rhombohedral perovskite lanthanum aluminate ((11-20)-plane biaxial strain: +2%) was studied in mBJ, where its calculated E_gap equals 4.29 eV. Measurements on unstrained LaAlO3 (perovskite, R-3c) find a band gap of 5.6 eV.
Within revTPSS, ZnHf3 (Pmm2) (lattice parameters set to Ti3Zn values) is found to have an electronic density of states near the Fermi level (within about 0.2 eV) of 0.701 states/eV per atom and a mean magnitude of the group velocity on the Fermi surface of 2.987 10⁵ m/s.
AlSc3YN5 (Cm) ((010)-plane biaxial strain: -1%) was studied in SCAN, where its total energy per atom referenced to zero strain equals 2.758 meV/atom and its average in-plane stress (tensile positive) equals -3.974 GPa.
Within PBEsol, NiWO4 (P2/c) (+2% uniaxial strain along [100]) (remark: not the ground state) is found to have a calculated E_gap of 0.40 eV. As measured, NiWO4 (P2/c) has an optical gap of 3.0 eV (from a Tauc plot that assumes an indirect gap, at room temperature, by optical absorption, on a platelet of compacted powder).
SnSi4C5 (I-4m2) was studied in PBE0, where its calculated lowest direct band-gap energy E_dir equals 2.790 eV.
SnSi4CGe4 (Cm) ((001)-plane biaxial strain: +1.6%) was studied in LDA, where its electronic density of states near the Fermi level (within about 0.2 eV) equals 0.082 states/eV per atom.
Fe8WHf3 (P3m1) was studied in PBE, where its atomic volume equals 13.6 A^3/atom.
HfSi2CGe2 (P3m1) was studied in PBE, where its ρ equals 6.514 g/cm3, its mean nearest-neighbour distance equals 2.223 Å, its unit cell dimension a equals 3.167 Å, its lattice parameter c equals 11.50 Å and its average distance from the Hf site to its 4 nearest neighbors equals 2.815 Å.
HfSiC2 (P63mc) was studied in PET-OMAD-S (machine-learned potential), where its elastic stiffness constant C44 equals 28.71 GPa, its Voigt-Reuss-Hill Poisson ratio ν_VRH equals 0.347, its aggregate compressional wave velocity VP equals 5.722 km/s, its transverse acoustic velocity vT in polycrystalline form equals 2.769 km/s and its elastic-constant Debye temperature TD equals 393.5 K.
Within PBEsol, RuHfPb2O6 (P4/mmm) is found to have a magnetic moment per atom of 0.12 Bohr magnetons per atom.
Within PBE, CO2 (carbon dioxide) (Fm-3m) is found to have an electronic density of states near the Fermi level (within about 0.2 eV) of 0.725 states/eV per atom, a mean magnitude of the group velocity on the Fermi surface of 3.759 10⁵ m/s and a structural energy difference relative to the P41212 form of 3114 meV/atom.
Within SevenNet-l3i5 (machine-learned potential), Sr2HfRuO6 (I4/m) (+0.8% uniaxial strain along [100]) is found to have an atomic volume of 13.3 A^3/atom.
Within GFN1-xTB (tight binding), ordered Zr0.25Ti0.75O2 (P2) (+1.6% strain along [001], no Poisson relaxation) is found to have a hole effective mass (harmonic mean over directions) of 1.431 m_e, a total energy per atom referenced to zero strain of 2.000 meV/atom and a uniaxial tensile stress (negative in compression) of 4.017 GPa.
Within PBE, ordered In0.25Ga0.75As0.5Sb0.5 (P3m1) ((0001)-plane biaxial strain: +1.6%) is found to have a unit cell dimension a of 4.360 Å, a lattice parameter c of 14.15 Å, a ρ of 5.114 g/cm3, a mean nearest-neighbour distance of 2.617 Å, a shortest Ga nearest-neighbour distance of 2.516 Å and a distance from gallium to the furthest atom in its first coordination sphere of 2.707 Å.
ordered Sc0.4In0.4Ga0.2N (R3m) was studied in TPSS, where its conduction-band effective mass equals 0.50 m_e.
Within optB88-vdW, GaAgPtIn (F-43m) is found to have a mean magnitude of the group velocity on the Fermi surface of 9.104 10⁵ m/s.